How well do first-principles methods describe C5H9NO3S (P212121)?

Volume: calculated: r2SCAN+rVV10 8.91 Å³/atom | expt.: 9.76 Å³/atom (298 K, diffraction)